Simulation summary

Q: What does r2SCAN give for hafnium titanate (No. 13) (remark: doubtful: the cells may differ in a second way, such as a distortion that only some of them made, so their differences needn't come from the stated change)?
A: The mass per unit volume is 7.269 g/cc, the average nearest-neighbour interatomic distance is 1.933 Å, the unit-cell parameter a is 4.749 Å, the unit cell dimension b is 5.544 Å, the c-axis length is 5.044 Å and the β (conventional cell) is 92.61 degrees.
In experiments on HfTiO4 (Pbcn), the density is 7.21 g/cm³.

Task: estimate the HSE06 result for BaMg2Ti2O7 (Cmm2).
Answer: mass per unit volume 4.703 g/cc, average nearest-neighbour interatomic distance 1.979 Å, unit-cell parameter a 5.820 Å, unit cell dimension b 16.39 Å, c-axis length 5.829 Å and mean nearest-neighbor distance d$_{NN}$(Ba) 2.743 Å

Q: What does HSE06 give for Sr2La3ScSn2O12 (R3)?
A: The mass per unit volume is 6.032 g/cc, the average nearest-neighbour interatomic distance is 2.156 Å, the unit-cell parameter a is 5.826 Å, the c-axis length is 29.96 Å, the average nearest-neighbor distance around La (CN = 6) is 2.452 Å and the average nearest-neighbor distance around Sc (CN = 6) is 2.116 Å.

Q: What does PBEsol give for CaSr$_3$Ba$_2$ (No. 38)?
A: The mass per unit volume is 3.075 g/cc, the average nearest-neighbour interatomic distance is 4.135 Å, the unit-cell parameter a is 6.873 Å, the unit cell dimension b is 12.54 Å, the c-axis length is 7.239 Å and the average nearest-neighbor distance around Ba (CN = 12) is 4.192 Å.

Q: What does HSE06 give for SnCaSr (No. 62)?
A: The mass per unit volume is 3.863 g/cc, the average nearest-neighbour interatomic distance is 3.298 Å, the unit-cell parameter a is 8.469 Å, the unit cell dimension b is 5.178 Å, the c-axis length is 9.661 Å and the average nearest-neighbor distance around Sr (CN = 16) is 3.996 Å.
Experiment gives it a = 8.421, b = 5.168, c = 9.685 Å (diffraction, on the paper's own axes).

Task: estimate the r2SCAN result for Ba3CaCo2Na2N2 (Fmmm).
Answer: mass per unit volume 4.499 g/cc, average nearest-neighbour interatomic distance 2.542 Å, unit-cell parameter a 7.134 Å, unit cell dimension b 11.41 Å, c-axis length 11.68 Å and average nearest-neighbor distance around Ba (CN = 2) 2.921 Å

Task: estimate the PBEsol result for GaInAsSb (No. 25).
Answer: mass per unit volume 5.575 g/cc, average nearest-neighbour interatomic distance 2.582 Å, average nearest-neighbor distance around Ga (CN = 4) 2.579 Å and average nearest-neighbor distance around In (CN = 4) 2.710 Å

Task: estimate the r2SCAN result for NiZn$_2$Li$_3$Na$_3$O$_6$ (No. 157).
Answer: mass per unit volume 3.896 g/cc, average nearest-neighbour interatomic distance 2.035 Å, unit-cell parameter a 5.683 Å, c-axis length 5.719 Å, average nearest-neighbor distance around Zn (CN = 4) 1.994 Å and average nearest-neighbor distance around Ni (CN = 4) 1.986 Å

Q: What does r2SCAN give for FeKS$_3$ (No. 166)?
A: The mass per unit volume is 2.968 g/cc, the average nearest-neighbour interatomic distance is 2.417 Å, the unit-cell parameter a is 6.072 Å, the c-axis length is 20.10 Å and the average nearest-neighbor distance around Fe (CN = 6) is 2.223 Å.

Q: What does PBEsol give for Zn$_8$S$_2$TeSe$_5$ (No. 6)?
A: The mass per unit volume is 5.176 g/cc, the average nearest-neighbour interatomic distance is 2.403 Å, the unit-cell parameter a is 6.884 Å, the unit cell dimension b is 3.981 Å, the c-axis length is 13.20 Å and the β (conventional cell) is 100.1 degrees.

Q: What does HSE06 give for AgCu$_3$Cs$_4$O$_4$ (No. 42)?
A: The mass per unit volume is 4.815 g/cc, the average nearest-neighbour interatomic distance is 2.231 Å, the unit-cell parameter a is 6.204 Å, the unit cell dimension b is 14.37 Å, the c-axis length is 13.84 Å and the average nearest-neighbor distance around Ag (CN = 2) is 2.069 Å.

Task: estimate the PBEsol result for Ga$_3$Cu$_3$S$_4$O$_2$ (No. 2).
Answer: mass per unit volume 4.899 g/cc, average nearest-neighbour interatomic distance 2.009 Å, unit-cell parameter a 5.733 Å, unit cell dimension b 5.849 Å, c-axis length 6.746 Å and average nearest-neighbor distance around O (CN = 4) 2.018 Å

Q: What does r2SCAN give for Zr$_7$HfS$_4$ (No. 8)?
A: The mass per unit volume is 6.453 g/cc, the average nearest-neighbour interatomic distance is 2.645 Å, the unit-cell parameter a is 24.52 Å, the unit cell dimension b is 3.434 Å, the c-axis length is 5.954 Å and the β (conventional cell) is 104.0 degrees.

Task: estimate the PBEsol result for YCrFeCoC (Pmmm).
Answer: mass per unit volume 7.394 g/cc, average nearest-neighbour interatomic distance 2.115 Å, average nearest-neighbor distance around Fe (CN = 2) 1.947 Å and average nearest-neighbor distance around Cr (CN = 2) 1.983 Å

Q: What does r2SCAN give for silver(I) arsenate (No. 161)?
A: The mass per unit volume is 6.623 g/cc, the average nearest-neighbour interatomic distance is 1.915 Å, the unit-cell parameter a is 8.675 Å, the c-axis length is 10.68 Å and the average nearest-neighbor distance around As (CN = 4) is 1.711 Å.
Measurements on Ag3AsO4 (P-43n) find a density of 6.657 g/cm³.

Q: What does r2SCAN+D3(BJ) give for Nb2VS6 (Cm)?
A: The mass per unit volume is 4.167 g/cc, the average nearest-neighbour interatomic distance is 2.420 Å, the unit-cell parameter a is 5.706 Å, the unit cell dimension b is 9.881 Å, the c-axis length is 6.356 Å and the β (conventional cell) is 107.4 degrees.

Q: What does PBEsol give for SnCu$_3$Sb (No. 11)?
A: The mass per unit volume is 8.598 g/cc, the average nearest-neighbour interatomic distance is 2.587 Å, the unit-cell parameter a is 5.495 Å, the unit cell dimension b is 4.032 Å, the c-axis length is 7.614 Å and the β (conventional cell) is 99.27 degrees.

Q: What does PBEsol give for PbMnSc (No. 189)?
A: The mass per unit volume is 8.653 g/cc, the average nearest-neighbour interatomic distance is 2.762 Å, the unit-cell parameter a is 6.845 Å, the c-axis length is 4.358 Å and the average nearest-neighbor distance around Mn (CN = 12) is 2.994 Å.

Q: What does r2SCAN give for AlHg$_2$CuSe$_4$ (No. 31)?
A: The mass per unit volume is 6.617 g/cc, the average nearest-neighbour interatomic distance is 2.472 Å, the unit-cell parameter a is 8.197 Å, the unit cell dimension b is 7.225 Å, the c-axis length is 6.844 Å and the average nearest-neighbor distance around Se (CN = 4) is 2.551 Å.

Task: estimate the HSE06 result for Cs$_4$HF$_2$Br (No. 47).
Answer: mass per unit volume 3.846 g/cc, average nearest-neighbour interatomic distance 3.138 Å, unit-cell parameter a 4.520 Å, unit cell dimension b 6.708 Å, c-axis length 9.262 Å and average nearest-neighbor distance around H (CN = 6) 3.126 Å

Q: What does HSE06+D3 give for Ga₂Al₂TeSeS₂ (Pm)?
A: The mass per unit volume is 3.816 g/cc, the average nearest-neighbour interatomic distance is 2.415 Å, the average nearest-neighbor distance around Te (CN = 3) is 2.603 Å and the average nearest-neighbor distance around Se (CN = 3) is 2.440 Å.

Q: What does PBEsol give for CdLiRbCsF$_6$ (No. 216)?
A: The mass per unit volume is 4.843 g/cc, the average nearest-neighbour interatomic distance is 2.291 Å, the unit-cell parameter a is 8.525 Å, the average nearest-neighbor distance around Rb (CN = 12) is 3.014 Å and the average nearest-neighbor distance around Cs (CN = 12) is 3.014 Å.

Task: estimate the r2SCAN result for Ta2Nb6Co (Immm).
Answer: mass per unit volume 10.54 g/cc, average nearest-neighbour interatomic distance 2.769 Å, unit-cell parameter a 3.298 Å, unit cell dimension b 9.621 Å, c-axis length 9.715 Å and average nearest-neighbor distance around Ta (CN = 14) 3.020 Å

Q: What does r2SCAN give for Ag$_2$KCsF$_6$ (No. 97)?
A: The mass per unit volume is 4.975 g/cc, the average nearest-neighbour interatomic distance is 2.327 Å, the unit-cell parameter a is 6.204 Å, the c-axis length is 8.702 Å, the average nearest-neighbor distance around Cs (CN = 12) is 3.094 Å and the average nearest-neighbor distance around K (CN = 12) is 3.094 Å.

Task: estimate the r2SCAN result for Sr4Au4BiSb (P4/m).
Answer: mass per unit volume 8.617 g/cc, average nearest-neighbour interatomic distance 3.002 Å, unit-cell parameter a 8.077 Å, c-axis length 4.339 Å, average nearest-neighbor distance around Bi (CN = 4) 3.147 Å and average nearest-neighbor distance around Sb (CN = 4) 3.294 Å

Q: What does r2SCAN give for Ni$_6$Co$_3$Mn (No. 11)?
A: The mass per unit volume is 8.904 g/cc, the average nearest-neighbour interatomic distance is 2.444 Å, the unit-cell parameter a is 7.871 Å, the unit cell dimension b is 3.490 Å, the c-axis length is 7.928 Å and the β (conventional cell) is 90.55 degrees.

Task: estimate the r2SCAN result for SnAg$_{12}$Sb$_3$ (No. 42).
Answer: mass per unit volume 9.570 g/cc, average nearest-neighbour interatomic distance 2.942 Å, average nearest-neighbor distance around Sn (CN = 12) 2.998 Å and average nearest-neighbor distance around Sb (CN = 12) 3.026 Å

Q: What does r2SCAN give for Sc4CuAuAg6 (I4mm)?
A: The mass per unit volume is 8.317 g/cc, the average nearest-neighbour interatomic distance is 2.851 Å, the unit-cell parameter a is 4.960 Å, the c-axis length is 17.66 Å, the average nearest-neighbor distance around Au (CN = 10) is 2.876 Å and the average nearest-neighbor distance around Cu (CN = 10) is 2.865 Å.

Q: What does r2SCAN give for Cd2TaNbO7 (Cm)?
A: The mass per unit volume is 5.934 g/cc, the average nearest-neighbour interatomic distance is 1.929 Å, the unit-cell parameter a is 6.788 Å, the unit cell dimension b is 9.369 Å, the c-axis length is 5.467 Å and the β (conventional cell) is 100.6 degrees.

Q: What does r2SCAN give for SnHgCu$_2$Se$_2$S$_2$ (No. 42)?
A: The mass per unit volume is 6.037 g/cc, the average nearest-neighbour interatomic distance is 2.391 Å, the unit-cell parameter a is 8.088 Å, the unit cell dimension b is 8.099 Å, the c-axis length is 11.23 Å and the average nearest-neighbor distance around Se (CN = 4) is 2.523 Å.

Q: What does HSE06 give for Zn$_2$Cd$_3$MgTe$_5$S (No. 8)?
A: The mass per unit volume is 5.183 g/cc, the average nearest-neighbour interatomic distance is 2.644 Å, the unit-cell parameter a is 23.07 Å, the unit cell dimension b is 4.427 Å, the c-axis length is 7.294 Å and the β (conventional cell) is 90.08 degrees.

Q: What does r2SCAN give for Sc8Sn2SeS5 (Immm)?
A: The mass per unit volume is 4.334 g/cc, the average nearest-neighbour interatomic distance is 2.674 Å, the unit-cell parameter a is 7.609 Å, the unit cell dimension b is 7.731 Å, the c-axis length is 10.89 Å and the average nearest-neighbor distance around Se (CN = 6) is 2.670 Å.